compound; space group; case; theory; calculated bandgap energy [eV]; experiment
HfTi3O8; Immm; -; DFT-PBE; 1.91; -
wurtzite MgTe; P63mc; (11-20) surface, 20.5 Å film; PBE+D3(BJ); 2.61; bulk MgTe (β, wurtzite, P63mc): band gap = 3.49 eV (direct)
NaLi₃H₄ (sodium lithium hydride); Pm3̄m, #221; -; DFT-HSE06; 4.51; -
WMoS₄ (tungsten molybdenum sulfide); Cm, #8; two-dimensional structure, 2-layer-thick film; HSE06@PBE; 1.86; WMoS4 (alloy, P63/mmc): band gap = 2.2 eV (1 layer, 300 K, scanning tunnelling spectroscopy)
BiSeI; Pnma, #62; (010) slab, 6.3 Å thin film; HSEsol; 2.10; bulk BiSeI (Pnma): optical gap = 1.28 eV (optical absorption)
RuPdGe2; P21; -; DFT-PBE; 0.00; -
3R-MoSSe; R3m; -; optB88-vdW; 0.81; MoSSe (Janus 1H monolayer, P3m1): optical gap = 1.75 eV (monolayer, 77 K, photoluminescence)
Al₅GaSe₄S₂; -; two-dimensional structure; PBE0@PBE; 3.46; -
LiAg2; P2/m; (001) surface, 13.5 Å film; DFT-r2SCAN; 0.00; -
BaSrHf₂O₆ (barium strontium hafnium oxide); Cmmm, #65; -; HSE06@PBE; 5.32; -
BaAgO₂ (barium silver oxide); -; (001) thin film, thickness: approx. 9 Å, indexing: ordered cell, substitution: Mg for outermost Ba; HSEsol; 1.89; -
Ga₃Al₂AsSb₄; Imm2, #44; -; PBE0@PBE; 1.53; -